Computed values

NbNi3 [Pmmn] by r2SCAN => total e–ph coupling constant 0.29, relative contribution of the three lowest phonon branches to λ 23 %, superconducting transition temperature 0.00 K, superconducting Tc from anisotropic theory 0.00 K, electronic specific heat coefficient γ including electron-phonon enhancement 7.9 mJ/(K² mol of formula units), spin-summed Fermi-level DOS 0.65 per eV per atom
B33 HfPt [Cmcm] by r2SCAN => total e–ph coupling constant 0.28, relative contribution of the three lowest phonon branches to λ 48 %, superconducting transition temperature 0.00 K, superconducting Tc from anisotropic theory 0.00 K, electronic specific heat coefficient γ including electron-phonon enhancement 2.4 mJ/(K² mol of formula units), spin-summed Fermi-level DOS 0.39 per eV per atom
ZrTiN2 [R-3m] by r2SCAN => total e–ph coupling constant 0.82, relative contribution of the three lowest phonon branches to λ 46 %, superconducting transition temperature 13 K, superconducting Tc from anisotropic theory 14 K, Tc (McMillan) 14 K, critical temperature Tc estimated with the Allen–Dynes equation 15 K
Sr2Pt2Cu [Immm] by r2SCAN => total e–ph coupling constant 0.20, relative contribution of the three lowest phonon branches to λ 42 %, superconducting transition temperature 0.00 K, superconducting Tc from anisotropic theory 0.00 K, electronic specific heat coefficient γ including electron-phonon enhancement 4.4 mJ/(K² mol of formula units), spin-summed Fermi-level DOS 0.31 per eV per atom
CaBe2Ge2-type LaIr2Si2 by PBEsol with spin–orbit coupling => total e–ph coupling constant 0.50, relative contribution of the three lowest phonon branches to λ 32 %, superconducting transition temperature 1.0 K, superconducting Tc from anisotropic theory 1.1 K, Tc (McMillan) 1.2 K, critical temperature Tc estimated with the Allen–Dynes equation 1.2 K; vs experimental value: superconducting temperature 1.56 K
CaLaSn2 [Amm2] by r2SCAN => total e–ph coupling constant 0.46, relative contribution of the three lowest phonon branches to λ 30 %, superconducting transition temperature 0.57 K, superconducting Tc from anisotropic theory 0.68 K, Tc (McMillan) 0.65 K, critical temperature Tc estimated with the Allen–Dynes equation 0.66 K
TiFePt2 [I4/mmm] by PBEsol => minority-spin electron-phonon coupling constant λ 0.36, transport e-ph coupling strength of minority-spin electrons 0.38
marcasite-type RuN2 by r2SCAN => total e–ph coupling constant 0.60, relative contribution of the three lowest phonon branches to λ 32 %, superconducting transition temperature 5.5 K, superconducting Tc from anisotropic theory 5.4 K, Tc (McMillan) 6.4 K, critical temperature Tc estimated with the Allen–Dynes equation 6.6 K